## Mn3Co3Pt2 [P4mm], biaxial ε_∥ = +1%, (001) plane
PBE results
remark: not the ground state
volume: 13.4 Å^3/atom

## W3Al5 [P4/mmm]
EAM (force field) results
volume: 17.2 Å^3/atom

## PbBr2 [Cmce], biaxial ε_∥ = -1%, (001) plane
rev-vdW-DF2 results
maximum first-shell Br–neighbour separation r_max: 3.053 Å

## TiRuO4 [P21/c], P = 10 GPa
rSCAN results
calculated energy band gap: 0.00 eV

## monoclinic WO3 [P21/c]
PBEsol results
ΔH_f: -2.21 eV/atom
lab value: formation enthalpy -842.9 kJ/mol, or -2.184 eV/atom

## LaIn3 [Pm-3m]
PBEsol results
volume: 26.0 Å^3/atom

## TaAl [C2/m]
PET-OMAD-S (machine-learned potential) results
ΔH_f: -0.14 eV/atom
lab value: TaAl (phase not stated): formation enthalpy -19.2 kcal/mol (298 K)

## ZnGaAlO4 [R3m], strained +3.38% in shear between [11-20] and [1-100]
LDA results
ΔE vs. the undeformed cell: 1.695 meV atom⁻¹
tangential stress: 1.577 GPa

## HfZrSiPd [Pm]
r2SCAN+rVV10 results
mean density of states in a window of roughly ±0.2 eV centred on E_F: 0.680 states/eV per atom

## Tl2Au2SnS4 [Ibam]
PBE results
ΔH_f: -0.26 eV/atom

## BaFe2Al9 [P6/mmm]
PBE results
volume: 18.2 Å^3/atom

## PtAuIn4 [R-3m], +0.75% biaxial strain in the (0001) plane
SevenNet-l3i5 (machine-learned potential) results
volume: 23.9 Å^3/atom